DFT-PBEsol gives La3Al3Ga2SnO14 [P321] a computed band-gap energy of 3.7 eV. DFT-HSE06 predicts that the (110) facet of Ta2WCu [P4/mmm] (9.2 Å film) has a computed band-gap energy of 0.0 eV. HSE03 gives the (110) surface of TaPtAl [F-43m] (14.9 Å film) a computed band-gap energy of 0.0 eV. DFT-r2SCAN predicts that Al2NP [R3m] has a computed band-gap energy of 0.0 eV. HISS gives the (001) facet of TiCoP [Pnma] (10.2 Å film) a computed band-gap energy of 0.0 eV. DFT-HSE06 predicts that a slab model of the (001) surface of Nb3WMo2 (about 14 Å thick ({110} on the underlying cubic axes), with Si for the outermost Mo) has a computed band-gap energy of 0.0 eV. HSE12s gives the (101) surface of Ba2LaRh [P4/nmm] (8.0 Å film) a computed band-gap energy of 0.0 eV. DFT-r2SCAN predicts that Bi4SO3Te2 [C222] has a computed band-gap energy of 0.0 eV. r2SCAN+D3(BJ)-ATM gives the (010) surface of In2Ga3N3As2 [Cm] (3.6 Å film) a computed band-gap energy of 2.0 eV. rVV10 predicts that a sheet of NbW4S8Se2 [Cm] (2 layers) has a computed band-gap energy of 0.0 eV. DFT-r2SCAN gives FeRhCoGa [F-43m] a computed band-gap energy of 0.0 eV. B3PW91 predicts that Ba3Sr3ZrO8 [C2/m] has a computed band-gap energy of 4.7 eV. HSE12s gives the (0001) surface of V4Mo [R-3m] (8.7 Å film) a computed band-gap energy of 0.0 eV. DFT-r2SCAN gives the (010) facet of Sc5BiTe4 [Immm] (11.7 Å film) a computed band-gap energy of 0.0 eV. DFT-HSE06 gives CaPtP [P63/mmc] a computed band-gap energy of 0.0 eV. HISS gives a (110) film of InSb (about 8 Å thick, with As for the outermost Sb) a computed band-gap energy of 0.0 eV. HSE12s predicts that a sheet of ZrTe2 [P63mc] (3 layers) has a computed band-gap energy of 0.0 eV. rMS-RPBEl gives the (11-20) facet of La2PtPd [R-3m] (4.2 Å film) a computed band-gap energy of 0.0 eV. DFT-HSE06 predicts that the (010) facet of Mg4La2PtAg [Amm2] (6.6 Å film) has a computed band-gap energy of 0.0 eV. DFT-HSE06 gives a slab model of the (10-10) surface of Sc3NiAl3Si2 (about 11 Å thick (on the ordered crystal's own axes), with Mg for the outermost Sc) a computed band-gap energy of 0.0 eV. PBEsol+D3 gives a slab model of the (110) surface of MgGeO3 (about 8 Å thick, with Se for the outermost O) a computed band-gap energy of 0.0 eV. HSEsol gives Ag3AsO4 [R3c] a computed band-gap energy of 1.3 eV. Measurements on Ag3AsO4 (P-43n) find a band gap of 1.55 eV (powder, diffuse reflectance). DFT-HSE06 predicts that the (10-10) facet of CdZn2S3 [P31m] (5.8 Å film) has a computed band-gap energy of 3.3 eV. DFT-r2SCAN gives the (010) facet of Pb4SnS4Se [Imm2] (5.9 Å film) a computed band-gap energy of 1.7 eV. DFT-PBEsol predicts that NaTi2TaO6 [R-3] has a computed band-gap energy of 0.0 eV. HSE12s gives the (10-11) surface of CoNi2Al2 [R-3m] (9.1 Å film) a computed band-gap energy of 0.0 eV. DFT-HSE06 predicts that Fe9Al7In5 [P1] has a computed band-gap energy of 0.0 eV. DFT-HSE06 predicts that the (110) facet of Au4Ag4Sn [I4/mmm] (12.6 Å film) has a computed band-gap energy of 0.0 eV. HSE12 gives Hg2Mg2Zn2SSe5 [Cm] a computed band-gap energy of 2.0 eV. DFT-HSE06 gives the (010) facet of Cu2Ni3Sn2 [Cm] (3.9 Å film) a computed band-gap energy of 0.0 eV. HSE12s gives Ga4Al2PSb2As3 [P1] a computed band-gap energy of 1.3 eV. r2SCAN+D3(BJ) predicts that a sheet of In2SeS [Pmn21] (2 layers) has a computed band-gap energy of 1.6 eV.